crystal & space group & case & theory & remark & result & measured \\
\hline
NiTa2O6 & P42/mnm & - & r2SCAN+rVV10 & - & largest atomic spin magnetic moment 1.686 Bohr magnetons & ordered moment = 1.6 μB (for Ni, 1.5 K, neutron powder diffraction) \\
tetragonal AgNaS$_4$SnZn & I$\bar{4}$, tetragonal & - & r2SCAN & - & cell volume per atom 23.7 Å³ per atom & - \\
Sc4Pt2PdAg & R-3m & neutral Pt-on-Sc antisite (14-fold site), 32-atom cell & r2SCAN & doubtful: the result may have an error that comes from the set-up or the analysis & average outward relaxation of the first-neighbor shell around the defect -0.018 Å & - \\
trigonal Bi$_2$O$_6$Sr & P$\bar{3}$1m, trigonal & substitutional sulfur impurity at the oxygen site, on 1 of 18 sublattice sites & r2SCAN+D3(BJ) & - & ΔE$_{sub}$ 1.92 eV & - \\
orthorhombic CsPS$_3$ & Immm, orthorhombic & neutral sulfur vacancy defect (4-fold site), 40-atom supercell, referenced to the pure elements & HSE06 & doubtful: it includes the strain energy of another functional's geometry & ΔE$_f$ 0.91 eV & - \\
monoclinic ordered Ta$_{0.5}$Nb$_{0.5}$P(010) & Pc, monoclinic & thickness t = 9.4 Å & r2SCAN & - & average nearest-neighbor distance 2.470 Å; slab thickness between the outermost nuclei 8.483 Å; shortest interatomic distance d$_{min}$ 2.363 Å & - \\
orthorhombic Al$_2$SnZr$_5$ & Fmmm, orthorhombic & neutral tin-on-zirconium antisite defect (14-fold site), 32-site supercell & HSE06 & - & D(E) averaged from about 0.4 eV below to about 0.4 eV above E$_F$ 0.753 states/eV per atom & - \\
trigonal Pt$_3$Se$_7$TeZr & P3m1, trigonal & neutral tellurium-on-selenium antisite defect (site 6 of 7), 36-site supercell & rVV10 & - & D(E) averaged from about 0.4 eV below to about 0.4 eV above E$_F$ 0.328 states/eV per atom & - \\
monoclinic Al$_8$Cu$_7$IrO$_{16}$ & C2/m, monoclinic & dopants close together & r2SCAN & - & shortest Ir–Ir distance 2.440 Å & - \\
monoclinic Mo$_2$SSe$_2$Te & Cm, monoclinic & two-dimensional structure, 1 monolayer & rVV10 & doubtful & IP 5.07 eV & - \\
trigonal yttrium hypocarbide (Y$_2$C) & P$\bar{3}$m1, trigonal & (11$\bar{2}$0) face, thickness t = 8.9 Å & r2SCAN & - & electron work function 2.89 eV & Y2C (R-3m): work function = 2.9 eV (polycrystal, photoelectron spectroscopy) \\
monoclinic GaPSbSr$_2$ & P2$_1$/m, monoclinic & - & MACE-MPA-0 (machine-learned potential) & - & lowest optical-branch frequency at the BZ center (negative for an imaginary mode) 46.26 cm^-1 & - \\
AlB2-type TaB2 & P6/mmm & (11-20) surface, 9.3 Å film & WC & doubtful: it includes the strain energy of another functional's geometry & E$_{surf}$ 2.62 J/m^2 & - \\
monoclinic ordered Ge$_{0.125}$Si$_{0.875}$ & Cm, monoclinic & substitutional magnesium impurity at the silicon site (site 3 of 7), doped with 14.3% magnesium & LDA & - & calculated HOMO-LUMO gap 0.000 eV & - \\
monoclinic CaI$_3$Tl & P2$_1$/m, monoclinic & two-dimensional structure, 1 monolayer & HSE06 & - & calculated direct band gap 4.095 eV; harmonic average of the effective mass of holes over crystal directions 0.763 m0 & - \\
orthorhombic HfSeTi$_2$ & Cmcm, orthorhombic & - & MACE-MPA-0 (machine-learned potential) & without LO-TO splitting & ω$_{max}$(Γ) 236 cm^-1 & - \\